{"formula": "AuGaGeSe4", "sg": "I-4", "xc": "DFT-PBE", "remark": "doubtful", "static εr": 15.8}
{"formula": "TiF2Cl2", "sg": "Cmmm", "case": "+1% (010) biaxial strain, out-of-plane dimension fixed", "xc": "DFT (LDA)", "remark": "doubtful", "hole effective mass (harmonic mean over directions) [m0]": 1.457}
{"formula": "BaAl4", "sg": "I4/mmm", "case": "ε_biax = +1.5% in the (001) plane", "xc": "PBE+D3", "D(E) averaged from about 0.2 eV below to about 0.2 eV above EF [states/eV per atom]": 0.289, "strain-induced change in total energy [meV atom⁻¹]": 3.254, "mean biaxial stress (tension positive) [GPa]": 1.323}
{"formula": "MnAg2Sn", "sg": "Fm-3m", "xc": "DFT-PBEsol", "formation energy [eV/atom]": 0.17}
{"formula": "SiSbAsO7", "sg": "P6_3", "case": "external pressure of 20 GPa", "xc": "rev-vdW-DF2", "electron band mass [m0]": 0.44}
{"formula": "SnSiGe2", "sg": "P3m1", "case": "ε_biax = +3% in the (0001) plane", "xc": "rVV10", "volume [Å³ per atom]": 28.0}
{"formula": "Ba2ZrTiO6", "sg": "P4/mmm", "case": "+1% uniaxial strain along [001]", "xc": "DFT-PBEsol", "computed smallest direct gap [eV]": 1.979}
{"formula": "HfO2 (hafnium(IV) oxide)", "sg": "Pca2_1", "expt.": "HfO2 (P21/c): volume = 11.53 Å³/atom (diffraction)", "xc": "rVV10", "volume [Å³ per atom]": 11.4}